* Ag$_2$TiSb (#123): HSE06 formation energy from the elements -0.10 eV atom⁻¹
* Ag2CuGeTe4 (I-42m): PET-OMat-S (machine-learned potential) formation energy from the elements -0.09 eV atom⁻¹
* Ta4V3 (P6/mmm): TPSS (remark: doubtful: it includes the strain energy of another functional's geometry) formation energy from the elements -0.03 eV atom⁻¹
* Nb6IrAl (Pm-3): PET-OMat-S (machine-learned potential) formation energy from the elements -0.32 eV atom⁻¹
* La2Sc2InN5 (R3m): PET-OMat-S (machine-learned potential) formation energy from the elements -1.16 eV atom⁻¹
* LiGaO2 (R-3m): r²SCAN formation energy from the elements -2.01 eV atom⁻¹
* In$_4$Pt (#221): PBEsol formation energy from the elements -0.07 eV atom⁻¹
* In$_5$Au (#123): HSE06 formation energy from the elements -0.05 eV atom⁻¹
* Ga$_6$N$_2$P$_2$BiSb (#1): SG4 formation energy from the elements -0.07 eV atom⁻¹
* SnCs$_2$Cl$_3$Br (#107): HSE06 (remark: doubtful: it includes the strain energy of another functional's geometry) formation energy from the elements -1.63 eV atom⁻¹
* KCl$_2$F (#123): RPA@r2SCAN formation energy from the elements -1.49 eV atom⁻¹
* GeSiS2Se2 (C2): PET-OMat-S (machine-learned potential) formation energy from the elements -0.41 eV atom⁻¹
* CuAsS (P-3m1): HSE06 formation energy from the elements -0.16 eV atom⁻¹; vs experimental value: CuAsS (Pnma): formation enthalpy -64.11 kJ/mol (298 K, EMF with Cu+ solid electrolyte)
* ordered In$_{0.2}$Ga$_{0.8}$Sb (#82): PBEsol+D3 (remark: doubtful: it includes the strain energy of another functional's geometry) formation energy from the elements -0.11 eV atom⁻¹
* Al$_2$Na$_2$OSe$_3$ (#5): BLYP (remark: doubtful: it includes the strain energy of another functional's geometry) formation energy from the elements -1.58 eV atom⁻¹
* GeBi$_2$Te$_4$ (#166): HSE06 (remark: doubtful: it includes the strain energy of another functional's geometry) formation energy from the elements -0.19 eV atom⁻¹; vs experimental value: formation enthalpy -114 kJ/mol, or -0.169 eV/atom